IrSnTe [P2$_{1}$/c, monoclinic] / G0W0 with spin-orbit coupling / computed energy gap: 0.84 eV
TiO [F-43m] / r2SCAN / volume: 10.4 Å3/atom; vs experiment: TiO (Fm-3m): volume = 9.11 Å³/atom (diffraction)
GeMg$_{3}$Ru$_{8}$V$_{4}$ [Pm-3m, cubic] / PBEsol, with faces that a learned potential relaxed and DFT didn't / 5 nm particle formation energy from slabs optimized with a machine learning potential rather than DFT: 0.064 eV per atom
Ga$_{5}$GeTi$_{2}$ [P-4m2, tetragonal] / PBEsol / net magnetization: 0.00 μB/atom
Mo$_{3}$Sb$_{4}$Te$_{3}$ [Im-3m, cubic] / r2SCAN+rVV10 / ρ: 8.56 g/cc / formation energy ΔE$_{cp}$ relative to the most competing phases: 55 meV/atom / cohesive energy (E$_{coh}$): 3.80 eV per atom / electronic density of states at the Fermi level N(E$_{F}$): 0.49 per eV per atom
Co$_{4}$Fe$_{5}$Si [R-3m, rhombohedral], (11-20) face / r2SCAN / surface formation energy: 2.59 J/m²
LuAP [Pnma, orthorhombic] / HSEsol / ΔH$_{f}$: -3.56 eV per atom
MoO$_{6}$W [P2$_{1}$/c, monoclinic] / r2SCAN+rVV10 / net magnetization: 0.00 μB/atom